GGA-PBEsol gives Ca₂ZrSnS₆ (P2₁/c, no. 14) ((001) in-plane biaxial strain of +0.8%) a hole effective mass (harmonic mean over directions) of 0.543 m_0, an E(ε) − E(0) of 1.063 meV atom⁻¹ and a mean in-plane stress (negative in compression) of 1.052 GPa. MACE-MPA-0 (machine-learned potential) predicts that ZrRuCoGe (P-43m) has a shear modulus (VRH average) of 59.22 GPa, a Hill-averaged Young's modulus of 162.2 GPa, a largest normal-mode wavenumber at the simulation cell's Brillouin-zone center of 252.9 cm^-1, an energy relative to the F4̄3m ordering of -28.94 meV atom⁻¹, a Poisson's ratio (Hill) of 0.370 and a vL (polycrystal) of 5.589 km s⁻¹. GGA-PBEsol gives PbH₄O₂Br₂ (C2/m, no. 12) a mean atomic volume of 20.5 Å3/atom. r²SCAN predicts that C4H6N2S2Ge (Pmmn) has a theoretical minimum direct energy gap of 3.877 eV. GGA-PBEsol gives AuRhO₂ (R3̄m, no. 166) (remark: doubtful) a direction-averaged optical dielectric constant of 15.71 and an isotropically averaged refractive index n(λ → ∞) of 3.964. Experiment gives Ne (solid, Fm-3m) at ambient pressure a band gap of 21.69 eV (0 K). HSE06+D3 predicts that Ne (P6₃/mmc, no. 194) (under an applied pressure of 8 GPa) has a theoretical VBM–CBM gap of 15.98 eV. GGA-PBEsol gives Cu₃AgNb₄O₁₂ (P1, no. 1) (under an applied pressure of 7.5 GPa) a mean atomic volume of 10.7 Å3/atom. In experiments on MnGeO3 (C2/c), the ordered moment is 4.29 μB (for Mn, 4 K, neutron powder diffraction). PBEsol+U predicts that MnGeO₃ (C2/c, no. 15) (AFM stacking of FM (001) layers) has a highest spin magnetic moment among all atomic sites of 4.676 μB. HSE gives CaLaIrZn (Amm2) a transverse elastic wave velocity in the polycrystal of 1.859 km s⁻¹ and an elastic-constant Debye temperature TD of 211.9 K. SevenNet-0 (machine-learned potential) gives Cr₃S₄ (R3̄, no. 148) a minimum optical phonon frequency ω_min at the Γ point (imaginary modes negative) of 103.0 cm^-1. r²SCAN gives GeO₂ (Pbca, no. 61) a median ħω of optical transitions of 11.27 eV. r2SCAN+D4 gives a 2D form of CuCl₂ (+2.4% in-plane uniaxial strain perpendicular to the shortest lattice vector) an ionization energy of 7.10 eV.